| compound | space group | system | functional | remark | result | observed |
|---|---|---|---|---|---|---|
| KZnScS3 | #63 | - | r2SCAN+rVV10 | - | formation energy per atom -1.7 eV/atom | - |
| inverse spinel dizinc stannate | #91 | carriers: electrons | HSE06 with spin-orbit coupling where it matters | - | me* 0.27 m₀ | Zn2SnO4 (Fd-3m): electron mass = 0.23 m_e |
| Tl6ZrSi2F18 | P-31m | - | DFT (r2SCAN) | - | formation energy per atom -3.0 eV/atom | - |
| MgScAlO4 | #160 | - | DFT (r2SCAN) | - | net spin moment 0.0 μB/atom | - |
| CsSm2CuSe4 | #63 | - | DFT (r2SCAN) | 4f moments left out | net spin moment 0.0 μB/atom | - |
| AsTeI | #156 | - | rev-vdW-DF2 | - | net spin moment 0.0 μB/atom | - |
| Ga9As7S2Cl2 | #31 | - | vdW-DF3-opt2 | - | net spin moment 0.0 μB/atom | - |
| YAlN2 | #122 | - | DFT (r2SCAN) | - | density 4.69 g cm⁻³; cohesive energy 5.86 eV/atom | - |
| Li4Ti11B6O12 | #189 | - | DFT (r2SCAN) | - | density 4.61 g cm⁻³; energy above the convex hull of competing phases 4 meV per atom; cohesive energy 6.28 eV/atom; density of states at the Fermi energy 0.16 per eV per atom | - |
| ScZr3Cd4 | #139 | - | DFT (PBE) | - | current spin polarisation (positive for majority spin) 0.0 % | - |
| PbO | P21/c | - | r2SCAN+rVV10 | - | theoretical VBM–CBM gap 2.3 eV | PbO (phase not stated): band gap = 2.76 eV |
| ErTeI | Pmmn | temperature: 300, carriers: holes, doping: 19 | phonons at Γ and the response to a field (PBEsol) | - | εs (AMSET input) 13.5; effective phonon energy for polar optical scattering 17 meV | - |
| Na2TeI2Cl4 | Pnnm | - | r2SCAN+rVV10 with independent particles and HSE06's gap, at long wavelengths | - | Δn(ω→0) in the IPA 0.569; independent-particle refractive index in the long-wavelength limit 2.38 | - |
| RbSc4Se5 | P-6m2 | - | r2SCAN+rVV10 | - | volume per atom 23 Å³ per atom | - |
| RbAlSi2O6 | C2221 | - | DFT (PBEsol) | - | theoretical VBM–CBM gap 4.8 eV | - |
| SrCu2GeSe4 | #40 | - | r2SCAN+rVV10 | - | largest principal effective mass of holes 3.61 m₀; splitting between the top two valence bands at the VBM 0.42 eV; minimum energy separation to the next conduction band for states near the CBM 0.50 eV; smallest separation ΔE_min to the next band for near-edge hole states 0.22 eV; m*_max (electrons and holes, all directions) 3.61 m₀ | - |
| Zr3NiO | #63 | - | DFT (r2SCAN) | - | spectral width of the hyperbolic region 0.00 eV; CIELAB chroma 6; perceptual lightness L* 78; a* (+ red, − green) 2; b* 5; minimum principal-axis plasma energy ħω_p,min 2.92 eV | - |
| Ba6Ti5GeO18 | #38 | - | r2SCAN+rVV10 | - | formation energy per atom -3.3 eV/atom | - |
| WO(SeO3)2 | #1 | - | r2SCAN+rVV10 | - | formation energy per atom -1.3 eV/atom | - |
| wurtzite zinc(II) selenide | - | - | DFT (r2SCAN) | - | volume per atom 23 Å³ per atom | volume = 22.39 Å³/atom (diffraction) |
| CsPb2Nb3O10 | #123 | - | hybrid DFT (HSE06) | without LO-TO splitting | highest-frequency Γ mode without LO–TO splitting 971 cm-1 | - |
| PdAsS | #198 | - | r2SCAN+rVV10 | - | density 6.67 g cm⁻³; energy above the convex hull of competing phases -61 meV per atom; cohesive energy 3.96 eV/atom; density of states at the Fermi energy 0.48 per eV per atom | - |
| LiCaCu4 | #187 | - | PBE, from the Fermi surface | - | direction-averaged plasma frequency 5.34 eV | - |
| MoCoB | #62 | - | r2SCAN, from the optical spectrum | - | plasma frequency of the conduction electrons 2.02 eV | - |
| NbO2Br (niobium dioxide bromide) | #129 | - | r2SCAN+rVV10 | - | formation energy per atom -2.2 eV/atom | - |
| NaGeTaO5 | #15 | - | hybrid DFT (HSE06) | - | theoretical min. direct gap 5.16 eV; theoretical Eg^SOC 5.14 eV | - |
| MoTcCH | #160 | - | DFT (r2SCAN) | - | formation energy per atom 0.0 eV/atom | - |
| InMo3Te3 | #176 | - | a learned potential, quasi-harmonic to first order, on a structure that the potential relaxed and DFT didn't | - | mean linear thermal expansivity at 300 K calculated with a machine-learned force field (MLFF) 21.3 ppm/K; thermodynamic Grüneisen parameter at 300 K computed with a machine-learned interatomic potential 1.53; thermal pressure coefficient at 300 K from a machine-learning potential 2.44 MPa/K; linear thermal expansion coefficient along the a axis at 300 K from a machine-learning potential 28.9 ppm/K; b-axis CTE at 300 K (ML potential) 28.9 ppm/K; αc (300 K, MLIP) 6.0 ppm/K | - |
| hexagonal HgO | P3121 | - | r2SCAN+rVV10 | - | net spin moment 0.0 μB/atom | - |
| TlSnBr2F | #44 | - | r2SCAN+rVV10 | - | ω_max(Γ) without LO-TO splitting 200 cm-1; position of the strongest Raman peak between 120 and 400 cm⁻¹ 161 cm-1; Raman scattering efficiency of the strongest peak in the 120–400 cm⁻¹ range 854.3 10⁻⁹ per cm and steradian; total Raman scattering efficiency in the 120–400 cm⁻¹ range (excluding LO modes) 1043.2 10⁻⁹ per cm and steradian; Raman area ratio A_peak/A_total (strongest peak within 120–400 cm⁻¹ over full spectrum) 33 % | - |
| HgTe2O5 | #14 | - | r2SCAN+rVV10 | - | volume per atom 16 Å³ per atom | - |
| MgRh2Al | P4/mmm | - | phonons alone in r2SCAN, at 300 K | - | mean free path of conduction electrons at 300 K with the r2SCAN meta-GGA 40.0 nm | - |